Crystal, Symmetry, Case, Functional, Remark, Result, experiment
Co5PdAl6, Cmmm, uniaxially strained by +1.5% along [010], DFT-PBEsol, -, a-axis lattice constant 4.059 Å; b lattice parameter 12.31 Å; cell parameter along the c axis 5.682 Å; volumetric mass density 6.589 g/cm^3; nearest-neighbor distance averaged over all atoms 2.452 Å; minimum first-shell distance around Al 2.437 Å, -
InAl5Sb6, Pm, -, DFT-PBEsol, -, a-axis lattice constant 7.618 Å; b lattice parameter 4.406 Å; cell parameter along the c axis 10.77 Å; volumetric mass density 4.502 g/cm^3; nearest-neighbor distance averaged over all atoms 2.676 Å; angle β between the conventional lattice vectors a and c 90.04 degrees, -
Sr2SiGeH12, R-3m, biaxially strained by +1.2% in the (0001) plane, DFT-HSE06, -, a-axis lattice constant 6.761 Å; cell parameter along the c axis 12.48 Å; volumetric mass density 2.904 g/cm^3; nearest-neighbor distance averaged over all atoms 1.744 Å; minimum first-shell distance around Si 1.596 Å; longest Si–neighbour distance in the first coordination sphere 1.596 Å, -
MnCo3Pd, Imm2, -, DFT-PBEsol, doubtful, a-axis lattice constant 2.527 Å; b lattice parameter 3.465 Å; cell parameter along the c axis 12.82 Å; volumetric mass density 10.00 g/cm^3; nearest-neighbor distance averaged over all atoms 2.409 Å; minimum first-shell distance around Mn 2.381 Å, -
Cd8SSe2Te5, Pmm2, -, DFT-HSE06, -, a-axis lattice constant 4.508 Å; b lattice parameter 18.06 Å; cell parameter along the c axis 6.355 Å; volumetric mass density 5.542 g/cm^3; nearest-neighbor distance averaged over all atoms 2.710 Å, -
vanadium ditelluride, P63mc, biaxially strained by +2.25% in the (0001) plane, rev-vdW-DF2, -, a-axis lattice constant 3.663 Å; cell parameter along the c axis 13.18 Å; volumetric mass density 6.638 g/cm^3; nearest-neighbor distance averaged over all atoms 2.706 Å; minimum first-shell distance around Te 2.705 Å; longest Te–neighbour distance in the first coordination sphere 2.710 Å, -
Zn5S3Se2, R3m, -, DFT-r2SCAN, -, a-axis lattice constant 3.885 Å; cell parameter along the c axis 47.72 Å; volumetric mass density 4.641 g/cm^3; nearest-neighbor distance averaged over all atoms 2.361 Å; minimum first-shell distance around Se 2.414 Å; longest Se–neighbour distance in the first coordination sphere 2.459 Å, -
TiNb6Ga, Amm2, -, DFT-r2SCAN, -, a-axis lattice constant 3.384 Å; b lattice parameter 9.090 Å; cell parameter along the c axis 9.120 Å; volumetric mass density 7.991 g/cm^3; nearest-neighbor distance averaged over all atoms 2.820 Å, -
C8H6O4S2W, P-1, P = 3 GPa, HSE06+D3, -, a-axis lattice constant 6.497 Å; b lattice parameter 7.007 Å; cell parameter along the c axis 11.69 Å; volumetric mass density 2.875 g/cm^3; nearest-neighbor distance averaged over all atoms 1.238 Å; minimum first-shell distance around O 1.144 Å, "C8H6O4S2W (P-1): a = 6.878, b = 7.6, c = 12.318 Å (single crystal, 100 K, single-crystal X-ray diffraction, on the paper's own axes)"
IrCuAl2, Cmme, uniaxially strained by -2.4% along [010], DFT-r2SCAN, -, a-axis lattice constant 5.101 Å; b lattice parameter 7.862 Å; cell parameter along the c axis 5.237 Å; volumetric mass density 9.796 g/cm^3; nearest-neighbor distance averaged over all atoms 2.522 Å; minimum first-shell distance around Al 2.514 Å, "IrCuAl2 (Cmme): a = 5.065 Å (X-ray powder diffraction, on the paper's own axes)"
Y3NiLiCuAl3, P-62c, +1.6% biaxial strain in the (0001) plane, DFT-r2SCAN, -, a-axis lattice constant 7.141 Å; cell parameter along the c axis 8.025 Å; volumetric mass density 4.468 g/cm^3; nearest-neighbor distance averaged over all atoms 2.738 Å; minimum first-shell distance around Cu 2.832 Å; longest Cu–neighbour distance in the first coordination sphere 2.955 Å, -
SrPbZr3O8, Cm, -, DFT-HSE06, -, a-axis lattice constant 12.06 Å; b lattice parameter 6.514 Å; cell parameter along the c axis 5.514 Å; volumetric mass density 5.700 g/cm^3; nearest-neighbor distance averaged over all atoms 2.127 Å; angle β between the conventional lattice vectors a and c 110.5 degrees, -
KSrSb, P63/mmc, -, DFT-PBEsol, -, a-axis lattice constant 5.779 Å; cell parameter along the c axis 7.083 Å; volumetric mass density 4.028 g/cm^3; nearest-neighbor distance averaged over all atoms 3.405 Å, -
AlAuB4, P6/mmm, -, DFT-r2SCAN, -, a-axis lattice constant 3.030 Å; cell parameter along the c axis 7.197 Å; volumetric mass density 7.751 g/cm^3; nearest-neighbor distance averaged over all atoms 2.006 Å; minimum first-shell distance around Al 2.317 Å; longest Al–neighbour distance in the first coordination sphere 2.317 Å, -
HfZr3NbN5, Imm2, -, DFT-r2SCAN, -, a-axis lattice constant 3.200 Å; b lattice parameter 4.535 Å; cell parameter along the c axis 16.09 Å; volumetric mass density 8.746 g/cm^3; nearest-neighbor distance averaged over all atoms 2.251 Å; minimum first-shell distance around Zr 2.267 Å, -
Zn4SbP3I4, Cm, -, r2SCAN+D3(BJ), -, a-axis lattice constant 8.438 Å; b lattice parameter 7.715 Å; cell parameter along the c axis 10.68 Å; volumetric mass density 4.794 g/cm^3; nearest-neighbor distance averaged over all atoms 2.440 Å; angle β between the conventional lattice vectors a and c 101.4 degrees, -
YGeTaO6, P312, biaxially strained by -2% in the (0001) plane, DFT-r2SCAN, -, a-axis lattice constant 5.002 Å; cell parameter along the c axis 4.971 Å; volumetric mass density 6.761 g/cm^3; nearest-neighbor distance averaged over all atoms 1.944 Å; minimum first-shell distance around O 1.890 Å; longest O–neighbour distance in the first coordination sphere 1.977 Å, -
Sn2Ge2SSe3, I4/mmm, P = 4 GPa, DFT-r2SCAN, -, a-axis lattice constant 5.655 Å; cell parameter along the c axis 11.36 Å; volumetric mass density 5.955 g/cm^3; nearest-neighbor distance averaged over all atoms 2.807 Å, -
CrPt6Cu, Fm-3m, -, DFT-PBEsol, -, a-axis lattice constant 7.694 Å; volumetric mass density 18.76 g/cm^3; nearest-neighbor distance averaged over all atoms 2.720 Å; minimum first-shell distance around Cr 2.720 Å; longest Cr–neighbour distance in the first coordination sphere 2.720 Å, -
CoPt4Fe3, I4/mmm, -, DFT-PBEsol, not the ground state; doubtful, a-axis lattice constant 3.783 Å; cell parameter along the c axis 14.86 Å; volumetric mass density 15.72 g/cm^3; nearest-neighbor distance averaged over all atoms 2.648 Å, -
Ca2ZnSb2, C2/m, -, DFT-r2SCAN, -, a-axis lattice constant 12.28 Å; b lattice parameter 4.379 Å; cell parameter along the c axis 11.81 Å; volumetric mass density 4.715 g/cm^3; nearest-neighbor distance averaged over all atoms 2.871 Å; angle β between the conventional lattice vectors a and c 120.4 degrees, -
Ca3CuN2O, P4/mmm, +3% uniaxial strain along [001], DFT-r2SCAN, -, a-axis lattice constant 3.469 Å; cell parameter along the c axis 8.786 Å; volumetric mass density 3.578 g/cm^3; nearest-neighbor distance averaged over all atoms 2.159 Å; minimum first-shell distance around Ca 2.405 Å; longest Ca–neighbour distance in the first coordination sphere 2.578 Å, -
YCuO3, R-3c, biaxially strained by -0.8% in the (0001) plane, DFT-r2SCAN, -, a-axis lattice constant 5.373 Å; cell parameter along the c axis 12.62 Å; volumetric mass density 6.327 g/cm^3; nearest-neighbor distance averaged over all atoms 1.989 Å; minimum first-shell distance around O 1.928 Å; longest O–neighbour distance in the first coordination sphere 1.928 Å, -
Ge10Sn3SiC2, Cm, uniaxially strained by +2.4% along [010], DFT-r2SCAN, -, a-axis lattice constant 13.52 Å; b lattice parameter 8.022 Å; cell parameter along the c axis 7.872 Å; volumetric mass density 5.402 g/cm^3; nearest-neighbor distance averaged over all atoms 2.269 Å; minimum first-shell distance around Si 2.022 Å, -
L12 TiPd3, Pm-3m, -, DFT-r2SCAN, -, a-axis lattice constant 3.898 Å; volumetric mass density 10.29 g/cm^3; nearest-neighbor distance averaged over all atoms 2.756 Å; minimum first-shell distance around Ti 2.756 Å; longest Ti–neighbour distance in the first coordination sphere 2.756 Å, a = 3.82 Å (diffraction)
YBa2Ag3O6, P4/mmm, P = 8 GPa, DFT-r2SCAN, -, a-axis lattice constant 4.002 Å; cell parameter along the c axis 11.84 Å; volumetric mass density 6.859 g/cm^3; nearest-neighbor distance averaged over all atoms 2.177 Å; minimum first-shell distance around Ag 1.979 Å; longest Ag–neighbour distance in the first coordination sphere 2.006 Å, -
thallium oxychloride, Pmmn, -, r2SCAN+D3(BJ), -, a-axis lattice constant 3.691 Å; b lattice parameter 4.212 Å; cell parameter along the c axis 8.113 Å; volumetric mass density 6.737 g/cm^3; nearest-neighbor distance averaged over all atoms 2.347 Å, -
Cs2GeClBr3, Immm, biaxially strained by -1% in the (001) plane, DFT-HSE06, -, a-axis lattice constant 5.282 Å; b lattice parameter 5.494 Å; cell parameter along the c axis 18.22 Å; volumetric mass density 3.854 g/cm^3; nearest-neighbor distance averaged over all atoms 3.012 Å; minimum first-shell distance around Cl 2.641 Å, -
VNi3Se4, P-42m, -, DFT-r2SCAN, -, a-axis lattice constant 5.311 Å; cell parameter along the c axis 5.434 Å; volumetric mass density 5.882 g/cm^3; nearest-neighbor distance averaged over all atoms 2.341 Å; minimum first-shell distance around Se 2.335 Å; longest Se–neighbour distance in the first coordination sphere 2.375 Å, -
Ga6AlP6Sb, R3m, -, DFT-r2SCAN, -, a-axis lattice constant 3.923 Å; cell parameter along the c axis 67.44 Å; volumetric mass density 4.173 g/cm^3; nearest-neighbor distance averaged over all atoms 2.376 Å, -
NbW, I41/amd, -, DFT-r2SCAN, -, a-axis lattice constant 4.557 Å; cell parameter along the c axis 6.455 Å; volumetric mass density 13.71 g/cm^3; nearest-neighbor distance averaged over all atoms 2.792 Å, -
Ta7Co6 mu phase, -, uniaxially strained by +2% along [0001], DFT-r2SCAN, -, a-axis lattice constant 4.908 Å; cell parameter along the c axis 26.56 Å; volumetric mass density 14.57 g/cm^3; nearest-neighbor distance averaged over all atoms 2.554 Å; minimum first-shell distance around Co 2.399 Å; longest Co–neighbour distance in the first coordination sphere 3.004 Å, -